Simulation summary

Calculations on orthorhombic SnSiO4 (Fmmm) with DFT-PBEsol yield a calculated band gap of 2.4 eV.
Calculations on diamond cubic silicon with DFT-PBE yield a calculated band gap of 0.6 eV. Experimentally, Si (Fd-3m) has a band gap of 1.11 eV (diamond, 298 K).
With DFT-PBEsol, we obtain for tetragonal Ca4CCl4 (I4/mmm) a calculated band gap of 0.7 eV.
Calculations on orthorhombic W2MoO9 (Cmmm) with DFT-PBEsol yield a calculated band gap of 0.2 eV.
Calculations on tetragonal HfSn3Se8 (I-42m) (+0.75% isotropic strain within the (001) plane) with DFT-PBEsol yield a calculated band gap of 0.0 eV.
Calculations on TiSiO4 (I41md) with AM05 yield a calculated band gap of 1.5 eV.
With DFT-PBEsol, we obtain for NiCu2 (I4/mmm) (on the lattice of PtCu2) a calculated band gap of 0.0 eV.
Calculations on hexagonal lithium indium oxide (P63/mmc) with GW (G0W0@PBE) yield a calculated band gap of 3.4 eV. Experimentally, LiInO2 (tetragonal, I41/amd) has a band gap of 4.0 eV (powder, UV-vis diffuse reflectance).
With PBE0, we obtain for β-Si3N4 (P63/m) a calculated band gap of 6.5 eV. When Si3N4 (amorphous) is measured, the band gap is 5.0 eV (298 K).
With HSE06@PBE, we obtain for orthorhombic Si2As2O (Cmc21) (same cell size and shape as Si2P2O) a calculated band gap of 1.3 eV.
With WC, we obtain for SnS2 (Fd-3m) (+2% uniaxial strain along [110]) a calculated band gap of 1.0 eV. Experimentally, SnS2 (P-3m1) has a band gap of 2.1 eV (n-type).
Calculations on orthorhombic GeSiO4 (Cmmm) (ε_biax = +3% in the (001) plane, all other strains zero) with GW (G0W0@PBEsol) yield a calculated band gap of 4.8 eV.